First-principles data

Q: What does DFT (PBEsol) give for TiSnPb2O6 [Amm2] (+0.5% biaxial strain in the (001) plane)?
A: The unit-cell parameter a is 4.015 Å, the b-axis lattice constant is 8.006 Å, the cell length c is 8.174 Å, the density is 8.557 g/cm3, the average nearest-neighbour interatomic distance is 2.048 Å and the minimum first-shell coordination distance d_min of Ti is 1.794 Å.

Q: What does DFT (PBE) give for GeTe [F-43m]?
A: The mean atomic volume is 38.5 Å3/atom.
Measurements on GeTe (Fm-3m) find a volume of 26.81 Å³/atom (diffraction).